Simulation summary

Task: estimate the DFT-r2SCAN result for a substitutional Cu impurity at the Si site (CuSi) in ε-FeSi (1 of 16 replaced) (remark: doubtful: the cells may be in different spin or electronic states, so their differences needn't come from the stated change).
Answer: unit-cell parameter a 4.458 angstrom, average distance from the dopant site to its 13 nearest neighbors 2.558 angstrom and volumetric strain based on volume per atom 3.825 %

Task: estimate the DFT-r2SCAN result for a substitutional Sb impurity at the Au site (SbAu) in L12 Au3Cu (1 of 24 replaced).
Answer: unit-cell parameter a 4.028 angstrom, average distance from the dopant site to its 12 nearest neighbors 2.895 angstrom and volumetric strain based on volume per atom 1.174 %

Task: estimate the DFT-r2SCAN result for intermetallic Fe2Pt5Ni7 (space group No. 123).
Answer: unit-cell parameter a 2.708 angstrom and c 24.14 angstrom

Q: What does DFT-HSE06 give for sinoite (Si2N2O)?
A: The unit-cell parameter a is 8.887 angstrom, the b is 5.505 angstrom, the c is 4.856 angstrom, the mass per unit volume is 2.801 g/cc, the mean nearest-neighbour distance is 1.661 angstrom and the average nearest-neighbor distance around N (CN = 3) is 1.723 angstrom.
Measurements on it find a = 8.843, b = 5.473, c = 4.835 Å (on the paper's own axes) and a density of 2.84 g/cm³ (sinoite, calculated density).

Q: What does DFT-r2SCAN give for a substitutional Cd impurity at the Ga site (Cd_{Ga}) in intermetallic VRh3Ga2 (space group No. 123) (1 of 8 replaced)?
A: The unit-cell parameter a is 2.867 angstrom, the c is 10.02 angstrom, the average distance from the dopant site to its 12 nearest neighbors is 2.753 angstrom and the volumetric strain based on volume per atom is 1.784 %.

Task: estimate the DFT-r2SCAN result for SrMg5Y4 (space group P4/mmm).
Answer: unit-cell parameter a 3.870 angstrom and c 19.60 angstrom

Task: estimate the DFT-r2SCAN result for a substitutional Zr impurity at the Cd site (ZrCd) in stannite-type Cu2CdSnTe4 (1 of 4 replaced).
Answer: unit-cell parameter a 6.290 angstrom, c 12.39 angstrom, average distance from the dopant site to its 4 nearest neighbors 2.763 angstrom and volumetric strain based on volume per atom 1.049 %

Q: What does DFT-r2SCAN give for intermetallic BaMgCu2 (space group No. 166)?
A: The unit-cell parameter a is 4.540 angstrom, the c is 16.70 angstrom, the mass per unit volume is 4.824 g/cc, the mean nearest-neighbour distance is 2.763 angstrom and the separation of the closest pair of atoms is 2.643 angstrom.

Q: What does DFT-r2SCAN give for Bi substituting for Si (next to 1 Ir, 4 Ni and 4 Pd) in IrPdNi2Si2 (space group P4mm) (1 in 8)?
A: The unit-cell parameter a is 3.544 angstrom, the c is 6.172 angstrom, the average distance from the dopant site to its 9 nearest neighbors is 2.642 angstrom and the volumetric strain based on volume per atom is 4.757 %.

Q: What does DFT-r2SCAN give for MgCoAs (space group Pnma)?
A: The unit-cell parameter a is 6.420 angstrom, the b is 3.929 angstrom, the c is 6.868 angstrom, the mass per unit volume is 6.064 g/cc, the mean nearest-neighbour distance is 2.472 angstrom and the separation of the closest pair of atoms is 2.346 angstrom.

Q: What does DFT-r2SCAN give for a substitutional Ag impurity at the Ta site (AgTa) in double perovskite Sr2AlTaO6 (1 of 4 replaced)?
A: The unit-cell parameter a is 7.779 angstrom, the average distance from the dopant site to its 6 nearest neighbors is 1.991 angstrom and the volumetric strain based on volume per atom is -0.293 %.

Q: What does DFT-r2SCAN give for a substitutional Ge impurity at the P site (GeP) in GaAl2PSb2 (space group No. 8) (1 of 6 replaced)?
A: The unit-cell parameter a is 13.93 angstrom, the b is 4.170 angstrom, the c is 5.984 angstrom, the average distance from the dopant site to its 4 nearest neighbors is 2.444 angstrom and the volumetric strain based on volume per atom is 0.741 %.

Task: estimate the DFT-r2SCAN result for Au substituting for Pd (site 2 of 3) in La2Pd4AgSi3 (space group P-4m2) (1 in 16).
Answer: unit-cell parameter a 4.350 angstrom, c 10.10 angstrom, average distance from the dopant site to its 4 nearest neighbors 2.543 angstrom and volumetric strain based on volume per atom 0.488 %

Task: estimate the DFT-HSE06 result for K3B6O10Cl (space group No. 160).
Answer: unit-cell parameter a 10.08 angstrom and c 8.961 angstrom
Experiment gives K3B6O10Cl (R3m) a = 10.062, c = 8.836 Å (293 K, diffraction).

Task: estimate the DFT-r2SCAN result for a substitutional In impurity at the Ge site (InGe) (site 4 of 6) in tin germanide SnGe11 (space group No. 5) (1 of 22 replaced).
Answer: unit-cell parameter a 8.582 angstrom, b 8.581 angstrom, c 7.182 angstrom, average distance from the dopant site to its 4 nearest neighbors 2.706 angstrom and volumetric strain based on volume per atom 1.887 %

Q: What does DFT-r2SCAN give for a substitutional Ga impurity at the Hg site (GaHg) (next to 2 Se and 2 Te) in Cd2Hg2Se3Te (space group No. 1) (1 of 8 replaced)?
A: The unit-cell parameter a is 4.434 angstrom, the b is 7.646 angstrom, the c is 7.654 angstrom, the average distance from the dopant site to its 4 nearest neighbors is 2.541 angstrom and the volumetric strain based on volume per atom is -0.311 %.

Q: What does DFT-PBEsol give for intermetallic MnAu5Cu (space group No. 123)?
A: The unit-cell parameter a is 4.074 angstrom and the c is 7.013 angstrom.

Q: What does DFT-r2SCAN give for a substitutional Pt impurity at the Ge site (PtGe) in chalcopyrite MgGeP2 (1 of 8 replaced)?
A: The unit-cell parameter a is 5.780 angstrom, the c is 10.50 angstrom, the average distance from the dopant site to its 4 nearest neighbors is 2.305 angstrom and the volumetric strain based on volume per atom is -0.257 %.

Task: estimate the DFT-PBEsol result for a substitutional C impurity at the O site (CO) in ceria (CeO2) (with 6.25% carbon).
Answer: unit-cell parameter a 5.422 angstrom, average distance from the dopant site to its 4 nearest neighbors 2.397 angstrom and volumetric strain based on volume per atom 1.343 %

Q: What does DFT-r2SCAN give for a substitutional Ga impurity at the Cd site (GaCd) in Pb3CdSeTe3 (space group No. 47) (1 of 4 replaced)?
A: The unit-cell parameter a is 4.451 angstrom, the b is 6.372 angstrom, the c is 8.937 angstrom and the volumetric strain based on volume per atom is -0.312 %.

Q: What does DFT-r2SCAN give for a substitutional P impurity at the Se site (PSe) in zirconium gallium selenide ZrGaSe (space group No. 129) (1 of 8 replaced)?
A: The unit-cell parameter a is 3.685 angstrom, the c is 8.543 angstrom and the volumetric strain based on volume per atom is -0.313 %.

Task: estimate the DFT-r2SCAN result for a substitutional Cu impurity at the Mg site (CuMg) (14-fold site) in intermetallic Mg5PdAl (space group No. 123) (1 of 20 replaced).
Answer: unit-cell parameter a 4.513 angstrom, c 6.837 angstrom, average distance from the dopant site to its 14 nearest neighbors 3.051 angstrom and volumetric strain based on volume per atom -2.239 %

Q: What does DFT-r2SCAN give for a substitutional Se impurity at the O site (SeO) in strontium ruthenium oxide SrRu2O6 (space group No. 162) (1 of 18 replaced)?
A: The unit-cell parameter a is 5.306 angstrom, the c is 5.195 angstrom, the average distance from the dopant site to its 2 nearest neighbors is 2.398 angstrom and the volumetric strain based on volume per atom is 3.306 %.

Task: estimate the DFT-r2SCAN result for the indium gallium aluminum nitride InGa6AlN8 (space group No. 115).
Answer: unit-cell parameter a 6.437 angstrom and c 4.545 angstrom